Simulation summary

Experiment gives C4H6I2N2Zn (Cmcm) a = 8.705, b = 11.391, c = 10.512 Å (220 K, diffraction, on the paper's own axes). r2SCAN+D3(BJ) gives C<sub>4</sub>H<sub>6</sub>I<sub>2</sub>N<sub>2</sub>Zn (space group Cmcm) (P = 8 GPa) a length of lattice vector a of 7.739 Å, a b of 9.644 Å, a unit cell dimension c of 9.793 Å, a theoretical density of 3.647 g/cc, a ⟨d<sub>NN</sub>⟩ of 1.341 Å and a shortest I–neighbor distance in the first coordination shell of 2.463 Å.
r2SCAN predicts that Pb<sub>3</sub>SnS<sub>2</sub>Se<sub>2</sub> (space group Pmm2) has a length of lattice vector a of 4.255 Å, a b of 6.057 Å, a unit cell dimension c of 8.603 Å, a theoretical density of 7.208 g/cc and a ⟨d<sub>NN</sub>⟩ of 2.933 Å.
r2SCAN gives CuAuSn (space group I4/mmm) a length of lattice vector a of 4.120 Å, a unit cell dimension c of 12.79 Å, a theoretical density of 11.60 g/cc, a ⟨d<sub>NN</sub>⟩ of 2.685 Å, a shortest Cu–neighbor distance in the first coordination shell of 2.655 Å and a longest Cu bond length in the first coordination shell of 2.913 Å.
Experiment gives PuIn3 (Pm-3m) a = 4.607 Å (partially ordered AuCu3 type) and a density of 9.9 g/cm³ (partially ordered AuCu3 type, X-ray). PBEsol predicts that PuIn<sub>3</sub> (space group Pm-3m) has a length of lattice vector a of 4.568 Å, a theoretical density of 10.25 g/cc and a ⟨d<sub>NN</sub>⟩ of 3.230 Å.
As measured, unstrained CuAlSe2 (I-42d) has a = 5.606, c = 10.9 Å (powder). As measured, unstrained CuAlSe2 (chalcopyrite, I-42d) has a density of 4.7 g/cm³. HSE06 gives chalcopyrite CuAlSe2 (space group I-42d) (+1% uniaxial strain along [001]) a length of lattice vector a of 5.608 Å, a unit cell dimension c of 11.14 Å, a theoretical density of 4.708 g/cc, a ⟨d<sub>NN</sub>⟩ of 2.412 Å, a shortest Cu–neighbor distance in the first coordination shell of 2.446 Å and a longest Cu bond length in the first coordination shell of 2.446 Å.
HSE06 predicts that Cd<sub>2</sub>HgMgTe<sub>4</sub> (space group Cm) has a length of lattice vector a of 15.32 Å, a b of 4.629 Å, a unit cell dimension c of 8.003 Å, a theoretical density of 5.707 g/cc, a ⟨d<sub>NN</sub>⟩ of 2.819 Å and a conventional-cell β of 100.1 °.
Experiment gives Si (phase not stated) a density of 2.33 g/cm³ (p+ diffused layer). r2SCAN gives simple hexagonal silicon (space group P6/mmm) (P6/mmm starting geometry) a length of lattice vector a of 2.651 Å, a unit cell dimension c of 2.459 Å, a theoretical density of 3.116 g/cc, a ⟨d<sub>NN</sub>⟩ of 2.459 Å and a shortest Si–X distance (X any atom) of 2.459 Å.
r2SCAN gives Y3SiN (space group Pm-3m) a length of lattice vector a of 4.692 Å.